formula & space group & case & experimental value & functional & remark & result \\
\hline
Ga3VO7 & R3m & +2% biaxial strain in the (11-20) plane, other dimensions held & - & HSE06 & - & calculated smallest direct gap 4.953 eV \\
BaIO6Rh & P312 & shear strain of +4.5% between the [11-20] and [0001] directions & - & r2SCAN & - & ΔE vs. the undeformed cell 3.224 meV per atom; τ 1.441 GPa \\
gamma-CuI & F-43m & at 0.5 GPa & CuI (F-43m) at ambient pressure: band gap 2.95 eV & HSE06 & - & calculated smallest direct gap 2.759 eV \\
CdZn2SeTe2 & I-4m2 & - & - & Stillinger-Weber (force field) & - & lowest q = 0 optical phonon frequency ν_opt (minus sign if imaginary) 70.75 cm-1 \\
In2NbO8Ta & P2 & - & - & PET-OMAD-S (machine-learned potential) & - & atomic volume 12 Å³ per atom \\
RbAgS & P63/mmc & - & - & PET-OMat-S+D3(BJ) (machine-learned potential) & - & lowest q = 0 optical phonon frequency ν_opt (minus sign if imaginary) 51.03 cm-1 \\
Ca2N6SrZr3 & C2/m & - & - & r2SCAN & doubtful & electron effective mass 0.30 m₀ \\
CMo2Nb & Cmcm & - & - & HSE06 & - & lowest q = 0 optical phonon frequency ν_opt (minus sign if imaginary) 94.73 cm-1 \\
LiIrNiGa & Imm2 & - & - & AM05 & - & density of states within about 0.4 eV of the Fermi energy 0.389 states/eV per atom \\
Cu2In & Fd-3m & - & - & r2SCAN & without LO-TO splitting & highest Γ-point phonon frequency 295 cm-1 \\
AgC2K & P4/mmm & ε_biax = -0.75% in the (110) plane & unstrained AgC2K (P4/mmm): highest zone-centre phonon 1963 cm⁻¹ (Raman) & HSE06 & without LO-TO splitting & highest Γ-point phonon frequency 2069 cm-1 \\
GeInN2Zr4 & P-6m2 & - & - & r2SCAN & - & density of states within about 0.2 eV of the Fermi energy 0.420 states/eV per atom \\
Hg2MgTe6Zn3 & P3m1 & uniaxial strain ε = -3.6% along [0001] & - & PBEsol & - & atomic volume 30 Å³ per atom \\
L12 PtPd3 & Pm-3m & -1% biaxial strain in the (001) plane & - & EAM (force field) & - & lowest q = 0 optical phonon frequency ν_opt (minus sign if imaginary) 117.2 cm-1 \\
ordered Ge0.5Si0.5C & P-4m2 & - & - & GFN1-xTB (tight binding) & - & atomic volume 12 Å³ per atom \\
CuInSe3Zn & Cm & - & CuInSe3Zn (alloy, F-43m): Debye temperature 223 K (calorimetric, fit of Cp/T against T² below 6 K) & PET-OMat-S+D3(BJ) (machine-learned potential) & - & arithmetic mean of the Voigt and Reuss shear moduli 22.12 GPa; Young's modulus (Voigt–Reuss–Hill average) 59.15 GPa; Poisson's ratio νH in the Hill approximation 0.337; polycrystalline longitudinal elastic wave velocity vl 4.008 km s⁻¹; S-wave velocity of the polycrystalline material 1.988 km s⁻¹; Debye temperature from elastic constants 231.1 K \\
RuW3 & Pm-3n & - & - & PET-OMAD-S (machine-learned potential) & - & bulk modulus 293 GPa \\
CaZrPbO5 & P-1 & -1.2% uniaxial strain along [100] & - & PET-OMAD-S (machine-learned potential) & - & atomic volume 14 Å³ per atom \\
Mg2ZnO3 & Immm & -0.8% uniaxial strain along [001] & - & HSE06 & - & calculated electronic band gap 4.8 eV \\
K2LiNaSSe & Pmm2 & +1% (100) biaxial strain, out-of-plane dimension fixed & - & HSE06 & - & calculated smallest direct gap 3.437 eV \\
AlGaIn3N5 & R3m & ε_biax = -3% in the (10-10) plane & - & PBEsol & - & atomic volume 13 Å³ per atom \\
AsAu2O8PSr2 & Amm2 & - & - & HSE06 & - & atomic volume 15 Å³ per atom \\
Sr2Lu2Cu2Se3S3 & Cm & - & - & r2SCAN & - & harmonic average of the effective mass of holes over crystal directions 0.588 m₀; highest Γ-point phonon frequency of the simulation cell 286.8 cm-1; energy relative to the composition-weighted average of SrLuCuSe3 and SrLuCuS3 in their Cmcm forms 3.621 meV per atom \\
Ba2SiSnZn2 & P-6m2 & - & - & HSEsol & - & density of states within about 0.2 eV of the Fermi energy 0.230 states/eV per atom \\